DFT (r2SCAN) run on cubic perovskite BaO₃Sn, +1% axial strain in the [001] direction finished: calculated band gap = 1.47 eV; vs measured: unstrained BaO3Sn (cubic perovskite, Pm-3m): band gap 2.99 eV (single crystal, 300 K, optical absorption)
DFT (PBE) run on Na2CdSi (F-43m) finished: calculated band gap = 0.00 eV
DFT (PBEsol) run on Ba3HfSn2O9 (P4/mmm) finished: calculated band gap = 1.58 eV
DFT (PBEsol) run on CdHg₃O₆Zn₂ (P3m1) finished: calculated band gap = 0.00 eV
PBE0@PBE run on BGaN₄Y₂ (P3m1) finished: calculated band gap = 2.53 eV
PBEsol+D3(BJ)-ATM run on AlCu (P6̄m2), under biaxial strain of +2.4% in the (0001) plane, other dimensions fixed finished: calculated band gap = 0.00 eV; vs measured: unstrained AlCu (C2/m): band gap 0 eV (metallic, no gap)
DFT (r2SCAN) run on Al₃Ga₄N₈Sc (Pm), -3% axial strain in the [100] direction finished: calculated band gap = 3.06 eV
HSE06@PBE run on BiIn₂O₆Y (P3̄m1), under biaxial strain of +4.5% in the (0001) plane, other dimensions fixed finished: calculated band gap = 2.42 eV
DFT (PBEsol) run on AlAs₆Ga₅ (P3m1), -0.8% axial strain in the [11̄00] direction finished: calculated band gap = 0.20 eV
RPBE run on BaO₂ (Pnma), at 1.5 gigapascals finished: calculated band gap = 3.72 eV
PBE+D3(BJ) run on AsAu₄F (P4̄3m) finished: calculated band gap = 0.16 eV
PBE0 run on GaIn₂P₃ (Imm2) finished: calculated band gap = 2.56 eV